HSE predicts that Ga substituting for Ge in SnHfGe2O7 [C2] (16.7% Ga) has a calculated widest gap near the Fermi level of 1.864 eV, a calculated gap between filled and empty levels of 1.296 eV, a net spin moment of the cell of 1 μB and a largest spin moment on one atom of 0.230 μB. DD-r2SCANH predicts that Si substituting for Ge in PdGeS3 [C2/m] (1 in 6) has a calculated widest gap near the Fermi level of 2.361 eV and a calculated gap between filled and empty levels of 2.361 eV. HISS gives potassium monoferrite [I4̄2d] a calculated widest gap near the Fermi level of 5.602 eV, a calculated gap between filled and empty levels of 5.602 eV and a largest spin moment on one atom of 3.958 μB. As measured, KFeO2 (Pbca) has an ordered moment of 3.91 μB (for Fe). HSE predicts that Er(Lu) in zircon-type lutetium vanadate [I4₁/amd] (1 of 6 replaced) (remark: doubtful) has a calculated widest gap near the Fermi level of 4.589 eV. Experiment gives undoped LuVO4 (I41/amd) a band gap of 3.87 eV (luminescence excitation spectra). GGA-PBEsol gives Vac(N)[0] (next to 1 Al and 3 Ga) in ordered In₀.₁₂₅Ga₀.₇₅Al₀.₁₂₅N [F4̄3m] (simulation box of 32 atoms) (remark: doubtful: the moment doesn't fit the electron count, so bands are partly filled on this k-mesh) a calculated widest gap near the Fermi level of 1.333 eV and a calculated gap between filled and empty levels of 0.000 eV. HSE gives Bi(Sn) in thallium trichlorostannate [R3c] (1 of 6 replaced) a calculated widest gap near the Fermi level of 1.681 eV, a calculated gap between filled and empty levels of 0.000 eV and a largest spin moment on one atom of 0.340 μB. r²SCAN gives Vac(Sr)[0] in ordered RbSr₀.₅Ca₀.₅As [P4̄m2] (simulation box of 24 atoms) a calculated widest gap near the Fermi level of 1.094 eV and a calculated gap between filled and empty levels of 0.000 eV. HSE gives chalcopyrite zinc germanium diarsenide a calculated widest gap near the Fermi level of 1.118 eV and a calculated gap between filled and empty levels of 1.118 eV. Experiment gives it a band gap of 1.15 eV. GGA-PBEsol gives O(N) (site 2 of 3) in ordered In₀.₄Ga₀.₆N [I4̄m2] (1 of 25 replaced) a calculated widest gap near the Fermi level of 0.368 eV and a calculated gap between filled and empty levels of 0.000 eV. As measured, In0.4Ga0.6N (alloy, P63mc) has a band gap of 2.05 eV (film, optical transmission). HSE gives In(Ca) (site 1 of 3) in Ca₅MgS₆ [C2/m] (In doping level: 20%) a calculated widest gap near the Fermi level of 1.661 eV, a calculated gap between filled and empty levels of 0.304 eV, a net spin moment of the cell of 0.998 μB and a largest spin moment on one atom of 0.384 μB. HSEsol predicts that Vac(Se)[0] (site 2 of 6) in RaGa₂SiSe₆ [P1] (simulation box of 30 atoms) has a calculated widest gap near the Fermi level of 2.948 eV and a calculated gap between filled and empty levels of 2.948 eV. HSE predicts that Si(P) (site 4 of 4) in ordered In₀.₇₅Ga₀.₂₅P₀.₅As₀.₅ [R3m] (1 of 12 replaced) has a calculated widest gap near the Fermi level of 0.459 eV and a calculated gap between filled and empty levels of 0.000 eV.